Calculated properties

DFT-PBEsol gives a two-dimensional crystal of Nb2PdS6 a work function of 5.7 eV. DFT-PBE gives Ba3B2As4 in P212121 (+2% (010) biaxial strain) (remark: doubtful) an electron effective mass of 1.01 m_e. DFT-PBE predicts that Fe2SmSiC in Cmcm has a lattice parameter a of 3.841 Å, a unit cell dimension b of 10.46 Å and a cell parameter along the c axis of 6.794 Å. rSCAN predicts that Sn in Ia-3 has a density of states N(E) averaged over approximately EF ± 0.2 eV of 0.220 states/eV per atom. GW (G0W0 from LDA) gives hexagonal diamond Si in P63/mmc (+4.5% (0001) biaxial strain) a computed lowest direct band-gap energy E_dir of 0.709 eV. Measurements on unstrained Si (diamond structure, Fd-3m) find a smallest direct gap of 3.35 eV (at Gamma point). SCAN gives ZnCdNI in R3m (at the lattice parameters of MgZnNI) a density of states N(E) averaged over approximately EF ± 0.2 eV of 0.076 states/eV per atom. DFT (r2SCAN) gives TaRu2VO8 in Cmm2 a calculated density of 7.359 g/cm^3, a mean distance to the closest neighbouring atom of 1.926 Å, a lattice parameter a of 6.613 Å, a unit cell dimension b of 6.656 Å, a cell parameter along the c axis of 5.763 Å and an average distance from the Ru site to its 6 nearest neighbors of 1.998 Å. DFT (r2SCAN) predicts that ThPb in Pm-3m has a calculated density of 11.99 g/cm^3, a mean distance to the closest neighbouring atom of 3.406 Å, a lattice parameter a of 3.933 Å and a d_min(Pb–any atom) of 3.406 Å. When ThPb (tetragonal, related to α-ThSi2, I41/amd) is measured, the density is 12.51 g/cm³ (X-ray density, X-ray powder diffraction). PET-OMat-S (machine-learned potential) predicts that ZrNbF6 in Fm-3m (+3% biaxial strain in the (001) plane, other dimensions held) has a strain-induced change in total energy of 19.66 meV per atom and a direction-averaged in-plane stress σip (positive for tension) of 5.117 GPa. PET-OMat-S (machine-learned potential) predicts that NiCoTiSi6 in P3m1 has a bulk modulus K of 135 GPa. SevenNet-l3i5 (machine-learned potential) predicts that OsSbS in P21/c (under uniaxial strain of +3% in the [100] direction) has a strain-induced change in total energy of 5.757 meV per atom and a uniaxial tensile stress (negative in compression) of 3.246 GPa. r2SCAN+D3(BJ) gives trigonal Se in P3221 a computed lowest direct band-gap energy E_dir of 0.674 eV. When Se (P3221) is measured, the smallest direct gap is 1.95 eV (at an unstated temperature).